Q: What does TM give for Fe3Sn (P63/mmc) (-0.5% biaxial strain in the (10-10) plane)?
A: The magnetic moment is 1.70 μB per atom.
When unstrained Fe3Sn (P63/mmc) is measured, the saturation moment per atom is 1.7 μB (single crystal, 2 K, SQUID magnetometry).